C11: theory against experiment

cubic SrCl2. Calculations give 81.9 GPa with DFT (LDA), 66.87 GPa with DFT-PBE and 70.6 GPa with DFT-HSE06. Measurements give 70.2 GPa (195 K, ultrasonic pulse echo) and 68 GPa (fluorite, single crystal, 300 K, ultrasonic).

γ-Ni. Calculations give 351.1 GPa with DFT (LDA), 274.9 GPa with DFT-PBE and 315.7 GPa with AM05. Experiment gives 261.4 GPa (single crystal, 4 K, 10 MHz pulse-echo) and 246.5 GPa (cubic, single crystal, 298 K).

rutile NiF2 (P42/mnm). Calculations give 145 GPa with PBE0, 144 GPa with DFT-HSE06 and 148 GPa with DFT-r2SCAN. Experiment gives 145 GPa (300 K, ultrasonic pulse superposition).

Li2B4O7 (I41cd). Calculations give 130 GPa with DFT-HSE06, 130 GPa with PBE0 and 122 GPa with DFT-PBEsol. In the lab it is 126.7 GPa (single crystal), 135 GPa (tetragonal (4mm), single crystal) and 130.9 GPa (tetragonal).

rock-salt RbCl. Calculations give 53.75 GPa with DFT (LDA), 31.8 GPa with DFT-PBE and 34.2 GPa with PBE0. Measurements give 36.45 GPa (rock salt, single crystal), 36.46 GPa (295 K) and 36.1 GPa (cubic, 298 K).

Lu3Al5O12 (Ia-3d). Calculations give 343 GPa with DFT-r2SCAN. In the lab it is 342 GPa.

β-AgI (P63mc). Calculations give 34.5 GPa with DFT-PBE, 47.86 GPa with DFT (LDA) and 33.3 GPa with DFT-HSE06. Experiment gives 29.3 GPa (wurtzite, 298 K).

galena (PbS) (Fm-3m). Calculations give 138 GPa with PBE0, 125.5 GPa with DFT-PBE and 148.9 GPa with DFT-PBEsol. Measurements give 127 GPa (rock salt, 300 K).

B1 TiC. Calculations give 556.3 GPa with DFT-PBEsol, 561 GPa with PBE0 and 593.7 GPa with DFT (LDA). Experiment gives 500 GPa (cubic, single crystal, 298 K), 513 GPa (single crystal, 298 K), 512 GPa (single crystal) and 515 GPa.

GaSe (P-6m2). Calculations give 97.23 GPa with PET-OMAD-S+D3(BJ) (machine-learned potential), 102.5 GPa with DFT (LDA) and 92.43 GPa with PBE+D3(BJ). Experiment gives 105 GPa (Brillouin scattering by Chiang et al.) and 103 GPa (295 K, ultrasound).

chalcopyrite CdGeAs2 (I-42d). Calculations give 89.12 GPa with DFT-PBEsol, 92.4 GPa with DFT-r2SCAN and 95.5 GPa with DFT (LDA). Measurements give 94.5 GPa (chalcopyrite, single crystal, 290 K, ultrasonic wave velocity).

TlInSe2 (I4/mcm). Calculations give 55.03 GPa with DFT (LDA), 33.82 GPa with DFT-PBE and 43.31 GPa with DFT-r2SCAN. Measurements give 42.11 GPa (single crystal, ultrasonic pulse-echo overlap).

Fe3Si (Fm-3m). Calculations give 185.1 GPa with DFT-r2SCAN, -124.2 GPa with DFT-HSE06 and 310.6 GPa with DFT-PBEsol. Experiment gives 232 GPa (single crystal, 293 K, ultrasonic) and 234.09 GPa (DO3).

cubic perovskite PbTiO3. Calculations give 285.6 GPa with MACE-MPA-0 (machine-learned potential), 281.6 GPa with SevenNet-l3i5 (machine-learned potential) and 320.3 GPa with DFT-r2SCAN. In the lab it is 234 GPa (cubic paraelectric, 783 K).

fcc Ar. Calculations give 2.84 GPa with HSE06+D3, 5.07 GPa with rev-vdW-DF2 and 9.8 GPa with DFT (LDA). In the lab it is 2.33 GPa (fcc, single crystal, 82 K, Brillouin scattering).

YbAs (Fm-3m). Calculations give 143 GPa with DFT-PBE, 185 GPa with DFT (LDA) and 167 GPa with DFT-PBEsol. Experiment gives 250.5 GPa (NaCl structure, single crystal, Brillouin scattering).